| formula | space group | system | experimental value | method | remark | result |
|---|---|---|---|---|---|---|
| Mg14InSn | P4/mmm | neutral Mg vacancy (site 1 of 5), 32-atom cell, from the pure elements | - | r2SCAN | doubtful | defect formation energy 0.8 eV |
| Mg₄In₃Ga₂ intermetallic | C2/m, No. 12 | (1 1 0) face, thickness t = 8.0 Å | - | r2SCAN | doubtful: the cells may differ in a second way, such as a distortion that only some of them made, so their differences needn't come from the stated change | surface energy per unit area 0.6 J/m2 |
| Cl1 Fe1 Mo1 O4 | P4/nmm, No. 129 | - | - | r2SCAN+rVV10 | not the ground state | net spin moment 0.7 μB per atom |
| FeGa4Al | I4/mcm | In substituting for Al, 1 in 4 | - | PBEsol | - | electronic DOS in a window of about ±0.4 eV centered on the Fermi energy 0.627 states/eV per atom |
| wurtzite mercury(II) telluride | - | - | HgTe (F-43m): volume 33.85 Å³/atom (diffraction) | PET-OMAD-S (machine-learned potential) | - | mean atomic volume 35 A^3/atom |
| SrRh2Zn | - | (11-20) film, about 11 Å thick (on the ordered crystal's own axes), with Ir for the outermost Rh | - | r2SCAN | - | electronic DOS in a window of about ±0.2 eV centered on the Fermi energy 0.801 states/eV per atom |
| magnesium rhodium silicide (MgRh₂Si) | P4/mmm, No. 123 | Rh(Mg) (q = 0) center, supercell of 32 atoms | - | r2SCAN | - | maximum host-atom displacement 0.173 Å |
| Hf2Ti2VSe10 | - | As substituting for Se (next to 1 Hf and 2 Ti) in a sheet, 5% As | - | rMS-RPBEl | doubtful | electron work function 5.3 eV |
| Fe₉PtPdNi intermetallic | Pm, No. 6 | V(Fe) (q = 0) center (next to 8 Fe, 2 Ni and 2 Pt), supercell of 24 atoms | - | vdW-DF2 | - | electronic DOS in a window of about ±0.4 eV centered on the Fermi energy 1.307 states/eV per atom; spin polarization around the Fermi energy -16.51 %; net spin magnetisation per cell 44.85 μB; highest spin magnetic moment among all atomic sites 2.675 μB |
| beta′-molybdic anhydride | - | Co(Mo) center (site 1 of 2), 1 of 8 replaced | - | r2SCAN | doubtful | substitution energy E_sub 8.1 eV |
| RuPdGa₂ intermetallic | P4/mmm, No. 123 | (1 1 0) face, thickness t = 8.6 Å | - | r2SCAN+SOC | - | electron work function 4.8 eV |
| Br2 S2 Zr1 | C2/m, No. 12 | 2D form, 1-layer-thick film | - | HISS | - | calculated minimum direct band gap 2.974 eV |